Computed values

formula & symmetry & method & volume per atom [Å3/atom] & observed \\
\hline
ordered Ta0.5Nb0.5VP2 & #8 & SevenNet-l3i5 (machine-learned potential) & 15 & - \\
rock-salt lead selenide & #225 & r²SCAN & 30 & volume 28.67 Å³/atom (298 K, diffraction) \\
WNbTa8C10 & #10 & PET-OMat-S (machine-learned potential) & 11 & - \\
IrPtAg2 & Pmm2 & PBE & 16 & - \\
In3TlCdAs4Se & #160 & PBE & 30 & - \\
NbTaHfC3 & #107 & MACE-MPA-0 (machine-learned potential) & 12 & - \\
B2 MgLi & #221 & MACE-MPA-0 (machine-learned potential) & 20 & - \\
In3GaAs2Sb2 & Cm & r²SCAN & 30 & - \\
ordered Sn0.5Ge0.5O2 & #109 & PBE & 11 & - \\
ordered Zn0.5Hg0.5Te & #115 & PBE & 33 & - \\
monoclinic aluminum niobate & #12 & PET-MAD-S 1.6+D3(BJ) (machine-learned potential) & 12 & - \\
ordered Cs0.5Rb0.5Br0.5I0.5 & #139 & PBE+D4 & 43 & - \\
Ba2F2ICl & P4mm & PBE & 27 & - \\
MgPbO2 & #129 & SevenNet-l3i5+D3(BJ) (machine-learned potential) & 15 & - \\
ordered Sc0.75Al0.25N & #221 & PBE & 11 & - \\
fcc strontium & - & PBE & 54 & volume 56.32 Å³/atom (diffraction) \\
GeSi2O6 & #21 & SevenNet-0 (machine-learned potential) & 15 & - \\
ordered AuBr0.75Cl0.25 & #44 & PBE & 31 & - \\
AlGa2P3 & #44 & r²SCAN & 20 & - \\
TiSiN2O & Cm & SevenNet-0 (machine-learned potential) & 13 & - \\
VNbTi2O8 & #35 & SevenNet-l3i5 (machine-learned potential) & 11 & - \\
AlBN2 & P3m1 & PBE & 8 & - \\
ordered BiSbSe1.5Te1.25S0.25 & #6 & PET-MAD-S 1.6+D3(BJ) (machine-learned potential) & 30 & - \\
TaS2 & R-3m & PBE+D3(BJ) & 19 & TaS2 (Fmm2): volume 35.06 Å³/atom (diffraction) \\
zinc silicon nitride & #156 & PBE & 11 & - \\
monoclinic cobalt diarsenide & - & PET-OMat-S (machine-learned potential) & 16 & volume 15.42 Å³/atom (diffraction) \\
ordered Ta0.5Nb0.5As1.5P0.5 & #8 & MACE-MPA-0 (machine-learned potential) & 18 & - \\
ordered PbZr0.5Ti0.5O3 & #99 & PBE & 14 & - \\
Ag2Cu3Mg3 & #21 & EAM (force field) & 17 & - \\
ordered Cd0.2Mg0.8O & #8 & SevenNet-0 (machine-learned potential) & 13 & - \\
silver iodide & #225 & AM05 & 27 & AgI (P6mm): volume 34.45 Å³/atom (diffraction) \\
CoFeB & #46 & PET-OMat-S (machine-learned potential) & 9 & - \\